First-principles data

* CsYW2O8 (C2/c): DFT-r2SCAN hole polaron level depth (ε_pol − E_VBM) 1.62 eV, self-trapping energy for holes 0.544 eV
* Rb3(SH)S (P21/c): r2SCAN+rVV10 average volume per atom 30.6 Å³ per atom
* ZnAl2O4 spinel (Fd-3m): r2SCAN, averaged at 300 K, over all directions average hole effective mass 1.83 m_e
* NaBeSb (P63/mmc): r2SCANh theoretical VBM–CBM gap 1.63 eV
* Ba3MnNb2O9 (P-3m1): DFT-r2SCAN total magnetic moment per atom 0.00 μB/atom; vs experiment: saturation moment per atom 0.3267 μB (polycrystal, in a saturating field, 1.5 K, dc magnetization up to 35 T)
* LaMnCuP2 (I-4m2), (103) surface: DFT-r2SCAN surface energy σ 0.80 J/m²
* MgGa2Te2Se2 (C2): r2SCAN+rVV10 G 19 GPa, elastic modulus 49 GPa
* YMg2Ga4 (Immm): DFT-r2SCAN theoretical VBM–CBM gap 0.00 eV